Calculated properties

Calculations on PbBaOS [R3m, #160] (+1% uniaxial strain parallel to [0001]) with RPBE (remark: doubtful) yield a harmonic mean of the directional hole effective masses of 1.169 m₀. In the lab, MnS (α, Fm-3m) shows an ordered moment of 5 μB (for Mn, low temperature, neutron diffraction). With DFT (PBEsol), we obtain for MnS [P6<sub>3</sub>/mmc, #194] (remark: not the ground state) an electronic density of states at the Fermi level N(E<sub>F</sub>) of 0.684 states/eV per atom, an average v<sub>F</sub> of 3.413 10⁵ m/s, a spin polarisation near the Fermi level of 21.42 % and a largest local magnetic moment (spin contribution) of 3.860 Bohr magnetons. Calculations on B2 LuIr [Pm-3m] (+1% biaxial strain in the (001) plane) with r2SCAN meta-GGA (remark: doubtful) yield a DOS near E<sub>F</sub> (about ±0.2 eV) of 0.231 states/eV per atom and an average v<sub>F</sub> of 2.573 10⁵ m/s. Calculations on a two-dimensional (2D) nanosheet of Bi<sub>2</sub>Se<sub>3</sub> with DFT (PBE) yield an average distance from each atom to its closest neighbor of 2.924 angstrom, a distance between the outermost atomic planes of 7.040 angstrom, a unit-cell edge length a of 4.183 angstrom and a mean first-shell distance at the Se site of 2.992 angstrom. Calculations on ZrNb5N6 [R32] with r2SCAN meta-GGA yield a V/N of 11.1 Å³/atom. With PET-OMAD-S (machine-learned potential), we obtain for Mg<sub>4</sub>CdS<sub>5</sub> [R3m, #160] a lowest optical-branch frequency at the BZ center (negative for an imaginary mode) of 38.39 cm^-1. Calculations on Ga<sub>3</sub>InSe<sub>2</sub>S<sub>2</sub> [P3m1, #156] with r2SCAN+D4 yield a compression modulus of 31 GPa. As measured, ZrBaS3 (distorted perovskite (GdFeO3 type), Pnma) has a = 7.056, b = 9.962, c = 6.996 Å (single crystal, 100 K, Pnma setting, single-crystal X-ray diffraction, on the paper's own axes). With DFT (PBEsol), we obtain for GdFeO3-type ZrBaS<sub>3</sub> (+1.5% (010) biaxial strain) a unit-cell edge length a of 7.188 angstrom, a b of 9.842 angstrom, a lattice parameter c of 7.054 angstrom, a density of 4.322 g/cm³, an average distance from each atom to its closest neighbor of 2.657 angstrom and a minimum distance from Ba to its nearest neighbors of 3.156 angstrom. With HSE06@PBE, we obtain for Ge<sub>4</sub>SSe<sub>2</sub>Te [Pm, #6] a computed band gap of 0.93 eV. Calculations on Ru2CoIrSi8 [R3m] with DFT (PBE) (remark: doubtful: it includes the strain energy of another functional's geometry) yield a heat of formation of -0.35 eV atom⁻¹. Calculations on FeSi-type RuSi [P213] with PET-MAD-S 1.6 (machine-learned potential) yield a V/N of 13.1 Å³/atom. Calculations on Zn<sub>4</sub>SSe<sub>2</sub>Te [I-4, #82] (+1.5% uniaxial strain parallel to [100]) with HSE06@PBE yield a computed band gap of 2.03 eV. Calculations on MoW<sub>3</sub>S<sub>4</sub>Se<sub>4</sub> [Pmm2, #25] (pressure: 1 GPa) with rev-vdW-DF2 yield a unit-cell edge length a of 3.225 angstrom, a b of 12.53 angstrom, a lattice parameter c of 5.586 angstrom, a density of 8.030 g/cm³, an average distance from each atom to its closest neighbor of 2.476 angstrom and a minimum distance from S to its nearest neighbors of 2.418 angstrom. Experimentally, SnO2 (P42/mnm) has a volume of 11.91 Å³/atom (diffraction). With DFT (PBE), we obtain for SnO<sub>2</sub> [I-42d, #122] a V/N of 21.5 Å³/atom. With DFT (PBEsol), we obtain for B2 NbRu [Pm-3m] (remark: doubtful: the cell is unstable against strain in DFT) an elastic stiffness constant C<sub>11</sub> of 155.9 GPa, an elastic stiffness constant C<sub>12</sub> of 306.2 GPa and an elastic stiffness constant C<sub>44</sub> of 75.84 GPa. Calculations on ZrHfS<sub>3</sub>Se [P3m1, #156] (+2% uniaxial strain parallel to [0001]) with PBE+D3(BJ) yield a lowest optical-branch frequency at the BZ center (negative for an imaginary mode) of 24.07 cm^-1. With r2SCAN meta-GGA, we obtain for PbCsBrCl<sub>2</sub> perovskite [P4/mmm, #123] a harmonic mean of the directional hole effective masses of 0.186 m₀. Calculations on InGa3O6 [Cm] (-3% biaxial strain in the (010) plane) with DFT (PBE) yield a largest Ga–ligand distance in the first coordination shell of 2.137 angstrom and a (010) out-of-plane strain of 2.043 %. With PBE+U, we obtain for Cr<sub>3</sub>Hg<sub>2</sub>O<sub>8</sub> [P4bm, #100] a V/N of 22.9 Å³/atom. Calculations on AlCo<sub>2</sub>CuO<sub>4</sub> [C2/m, #12] with DFT-LDA yield a DOS near E<sub>F</sub> (about ±0.2 eV) of 0.371 states/eV per atom. Calculations on TiSe [P6<sub>3</sub>/mmc, #194] with rev-vdW-DF2 yield a DOS near E<sub>F</sub> (about ±0.2 eV) of 0.623 states/eV per atom. Calculations on Pb<sub>5</sub>C<sub>4</sub>Ge [R3m, #160] with DFT (PBEsol) yield a heat of formation of 1.33 eV atom⁻¹. With PET-OMat-S (machine-learned potential), we obtain for AlNaSi [P4/nmm, #129] (remark: without LO-TO splitting) a highest Γ-point phonon frequency of 374 cm^-1. Calculations on ZnHgK<sub>2</sub>As<sub>2</sub> [P-6m2, #187] with PBE+D3 yield a heat of formation of -0.38 eV atom⁻¹. With r2SCAN+rVV10, we obtain for Ga<sub>3</sub>PbCo<sub>3</sub>Mn [R3, #146] a total magnetic moment per atom of 0.69 Bohr magnetons per atom. With SevenNet-0 (machine-learned potential), we obtain for CdZnO2 [P3m1] (-0.5% biaxial strain in the (0001) plane) a V/N of 14.5 Å³/atom. Calculations on FeNa<sub>2</sub>C<sub>2</sub>O<sub>6</sub> [R-3, #148] with PBE+U yield a total magnetic moment per atom of 0.00 Bohr magnetons per atom. Calculations on ZnMgO<sub>2</sub> [P3m1, #156] (+2% (0001) biaxial strain) with PET-MAD-S 1.6 (machine-learned potential) yield an elastic strain energy of 5.308 meV atom⁻¹ and a direction-averaged in-plane stress σ<sub>ip</sub> (positive for tension) of 3.366 GPa. Calculations on Al<sub>2</sub>NP [R3m, #160] (uniaxial ε_[11-20] = +1%, ε<sub>⊥</sub> = 0) with revTPSS yield a computed band gap of 0.00 eV. As measured, SnCsI3 (Pnma) has a volume of 43.59 Å³/atom (300 K, diffraction). With PBE+D3, we obtain for cubic perovskite SnCsI<sub>3</sub> a V/N of 48.4 Å³/atom. With rev-vdW-DF2, we obtain for Ge4SSe3 [Pm] (-3% biaxial strain in the (001) plane) a unit-cell edge length a of 4.240 angstrom, a b of 3.724 angstrom, a lattice parameter c of 10.97 angstrom, a density of 5.361 g/cm³, an average distance from each atom to its closest neighbor of 2.526 angstrom and a minimum distance from Ge to its nearest neighbors of 2.446 angstrom. Calculations on Pt<sub>2</sub>IrFe [Fm-3m, #225] with DFT (PBE) yield a density of 17.78 g/cm³, an average distance from each atom to its closest neighbor of 2.685 angstrom, a unit-cell edge length a of 6.201 angstrom and an average Pt-site bond length (8 nearest neighbors) of 2.685 angstrom.